Calculated properties

Ga2SSe3Zn (P1); r2SCAN; static permittivity: 9.5
I5Li2Rb3 (Immm); r2SCAN+D3(BJ)-ATM; volume: 37.8 Å³ per atom
Ba2Ge3Pd2Si3 (C2); r2SCAN; volume: 20.8 Å³ per atom
orthorhombic OsB2 (Pmmn), +1% biaxial strain in the (001) plane; HSEsol; volume: 9.1 Å³ per atom [expt.: unstrained OsB2 (Pmmn): volume 9.14 Å³/atom (diffraction)]
BeZn3S3Te (P3m1); HSE06; energy of formation: -0.80 eV per atom
Ni4PdPt (F-43m); mBEEF (remark: doubtful: the cell isn't fully relaxed); net moment: 0.54 μB per atom
Ca2Te4Th (Cmmm); r2SCAN; lattice constant a: 9.001 Å; lattice constant b: 12.80 Å; lattice constant c: 4.532 Å; density: 5.233 g/cm³; mean distance to the nearest neighbour: 3.163 Å; mean distance from Te to its 4 nearest neighbours: 3.179 Å
CoInSc2 (P4/mmm); HSE06; energy of formation: -0.59 eV per atom
ZrPdLi (Fmm2); PBEsol; volume: 16.6 Å³ per atom
HgMg3S4 (Cmmm); PBEsol (remark: doubtful: two programs disagree under PBEsol); lowest optical phonon at the zone centre (negative if imaginary): -54.02 cm⁻¹
Al7NP6 (I-4m2), using the Ga7NP6 cell parameters; PBEsol; lowest optical phonon at the zone centre (negative if imaginary): 77.09 cm⁻¹
GeTi2 (P4/nmm); LDA (VWN); density of states within about 0.2 eV of the Fermi level: 0.917 states/eV per atom